First-principles data

Calculations on ZnSiN2 (R3m) (5 GPa) with DFT-PBEsol yield an average volume per atom of 10.2 Å3/atom.
With GFN1-xTB (tight binding), we obtain for diamond-cubic Ge a Voigt–Reuss–Hill shear modulus of 33.71 GPa, a Young's modulus (Voigt–Reuss–Hill average) of 87.04 GPa, a second-order elastic constant C11 of 104.8 GPa, a second-order elastic constant C12 of 51.67 GPa, a second-order elastic constant C44 of 39.52 GPa and a ν (Hill average) of 0.291. In experiments on it, the shear modulus is 52 GPa (300 K), the Young's modulus is 131.6 GPa (isotropic aggregate from single-crystal data), the C11 is 128.35 GPa (single crystal, 298 K), the C12 is 48 GPa (diamond), the C44 is 67.1 GPa (at room temperature, by ultrasonic waves, on a single crystal) and the Poisson's ratio is 0.278 (diamond cubic, 125 to 375 K).
Calculations on a 2D sheet of MoCrO6 with DFT-PBEsol (remark: doubtful) yield a calculated bandgap of 1.26 eV.
Calculations on cubic perovskite AlYO3 with DFT-PBE yield a CBM effective mass of 0.46 m_0.
With DFT-r2SCAN, we obtain for TiFe2SrO6 (P4/mmm) a lattice parameter along the a axis of 3.807 Å, a unit cell dimension c of 7.410 Å, a D_calc of 5.305 g/cm^3 and a nearest-neighbor distance averaged over all atoms of 2.013 Å.
Calculations on AgCu2F4 (Cmmm) with SevenNet-0 (machine-learned potential) (remark: without LO-TO splitting) yield a maximum zone-center phonon frequency (no LO-TO splitting) of 490 cm^-1.
With SevenNet-0 (machine-learned potential), we obtain for Sr2HfNbO6 (P4/mmm) a Voigt–Reuss–Hill shear modulus of 71.97 GPa, a Young's modulus (Voigt–Reuss–Hill average) of 187.9 GPa, a second-order elastic constant C11 of 303.5 GPa, a second-order elastic constant C12 of 85.74 GPa, a second-order elastic constant C13 of 91.12 GPa and a second-order elastic constant C33 of 305.0 GPa.
With DFT-r2SCAN, we obtain for PbSi9 (I-4) (+1.8% shear strain between [110] and [001]) a hole effective mass mh* harmonically averaged over directions of 0.208 m_0, an E(ε) − E(0) of 1.593 meV per atom and a shearing stress of 1.314 GPa.
With PET-OMat-S (machine-learned potential), we obtain for VNb4N5 (R-3m) a softest optical mode frequency at q = 0 (negative if unstable) of -86.49 cm^-1.
With HSE06@PBE, we obtain for a sheet of CdPb5O6 (+0.5% uniaxial strain in its plane, at right angles to a shortest lattice vector) (remark: doubtful) an ionization energy of 5.36 eV.
With r²SCAN+D3(BJ), we obtain for wurtzite LiF a ΔE relative to the B1 phase of 59.14 meV per atom.
With HSE06@PBE, we obtain for 8H-ZnS ((0001)-plane biaxial strain: +1%) a calculated bandgap of 3.30 eV. Experimentally, unstrained ZnS (8H, P63mc) has a band gap of 3.83 eV.
With r²SCAN+rVV10, we obtain for Au (Fm-3m) an electronic density of states near the Fermi level (within about 0.4 eV) of 0.254 states/eV per atom.
Calculations on Ni2PdFe (P4/mmm) with revTPSS (remark: doubtful) yield an average electron speed at the Fermi level of 3.136 10⁵ m/s.
Calculations on CuAu-ordered InGaP2 (P-4m2) (+2% biaxial strain in the (001) plane, other dimensions held) with GW (G0W0 from PBE) yield a calculated bandgap of 1.07 eV. In experiments on unstrained Ga0.5In0.5P (alloy, F-43m), the band gap is 1.92 eV (298 K, totally disordered alloy, near 1:1 Ga:In).
With DFT-PBEsol, we obtain for Cd4Ni (Im-3m) (remark: doubtful) an average volume per atom of 21.3 Å3/atom.